Simulation summary

Formula; Symmetry; System; Theory; Remark; Result; measured
SrPbTi2O6; P4/mmm; +2.4% biaxial strain in the (001) plane; HSE06; -; calculated band gap 3.17 eV; Pb0.5Sr0.5TiO3 (alloy): optical gap 3.55 eV (film)
Ga2AlBP4; Pmm2; -; rVV10; -; calculated band gap 0.88 eV; -
Mg4SnGeSi2N8; P1; -; PBEsol; -; electron effective mass 0.29 m_e; -
Sc3TiN4; Pm-3m; +0.75% biaxial strain in the (110) plane; PBE; -; volume 11.1 Å³/atom; -
Hg2Mg3S4Se; No. 160; -2% biaxial strain in the (0001) plane; SevenNet-0 (machine-learned potential); -; volume 24.7 Å³/atom; -
Ruddlesden-Popper Sr2SnO4; No. 139; -1.2% biaxial strain in the (100) plane; PBE; -; "hole mass (harmonic mean over directions) 1.391 m_e; energy relative to the unstrained cell 3.484 meV/atom; mean in-plane stress, positive in tension -3.027 GPa"; -
CaCd2P2; P-3m1; -; PBEsol; doubtful; "mean electronic relative permittivity 12.15; long-wavelength refractive index (mean over directions) 3.486"; -
Hf2ZrTiO8; No. 25; at 15 GPa; SevenNet-0 (machine-learned potential); -; volume 10.2 Å³/atom; -
AuSi2N3; No. 36; +1.2% biaxial strain in the (100) plane; PBEsol; -; volume 11.4 Å³/atom; -
Mg3Hg; No. 221; on the lattice of Mg3In; PBEsol; -; calculated band gap 0.00 eV; unstrained Mg3Hg (hP8 (Na3As), P63/mmc): band gap 0 eV (a metal, no gap)
HfV3O8; No. 71; -; PBE; -; "density 5.961 g/cm³; mean distance to the nearest neighbour 1.945 Å; lattice constant a 5.927 Å; lattice constant b 6.526 Å; lattice constant c 6.615 Å; mean distance from the V site to its 6 nearest neighbours 1.946 Å"; -
beta-Sn3N4; -; -; PBE; doubtful; "elastic constant C44 33.27 GPa; Poisson's ratio (Hill average) 0.353; Vickers hardness (empirical estimate) 5.255 GPa; longitudinal speed of sound in a polycrystal 5.183 km/s; transverse speed of sound in a polycrystal 2.471 km/s; elastic Debye temperature 320.9 K"; Sn3N4 (Fd-3m): Vickers hardness 11 GPa (load 1 N)
Li5ScN2Te; P4/mmm; -; LDA; -; lowest optical phonon at the zone centre (negative if imaginary) 108.3 cm⁻¹; -
Mo3Se2S4; -; free-standing 2D crystal; PET-OMat-S (machine-learned potential); -; mean in-plane Young's modulus of the sheet 108.0 N/m; -
ScInAl2N4; No. 82; -2.4% uniaxial strain along [001]; HSE06; -; calculated band gap 3.79 eV; -
SnP3; R-3m; -; WC; -; calculated band gap 0.00 eV; -
bcc Cr; -; -; PBEsol; -; "lattice constant a 2.817 Å; density 7.725 g/cm³; mean distance to the nearest neighbour 2.440 Å"; a = 2.884 Å (α cI2), density 7.19 g/cm³ (bcc, 293 K)
NaLaZr2O6; No. 44; +2% uniaxial strain along [010]; PBEsol; -; volume 13.5 Å³/atom; -
GdPt3; Pm-3m; -; PBEsol; -; magnetic moment 1.76 μB/atom; -
HfFe3; No. 166; -; r²SCAN; -; formation energy 0.09 eV/atom; -
Li2VS2; No. 115; -; PET-OMat-S (machine-learned potential); -; "elastic constant C44 13.69 GPa; Poisson's ratio (Hill average) 0.309; longitudinal speed of sound in a polycrystal 4.869 km/s; transverse speed of sound in a polycrystal 2.559 km/s; elastic Debye temperature 322.9 K"; -
Fe2P-type Ni2P; -; -2.4% uniaxial strain along [0001]; r²SCAN; doubtful; energy relative to the unstrained cell 2.483 meV/atom; -
WPtS4; No. 187; -1% biaxial strain in the (0001) plane; GFN1-xTB (tight binding); -; calculated band gap 0.00 eV; -
Zr3Si3N8; No. 166; +0.5% uniaxial strain along [11-20]; PBEsol; -; "lattice constant a 5.876 Å; lattice constant c 15.19 Å; density 5.135 g/cm³; mean distance to the nearest neighbour 1.968 Å; shortest distance from Zr to its first shell of neighbours 2.016 Å; longest distance from Zr to its first shell of neighbours 2.187 Å"; -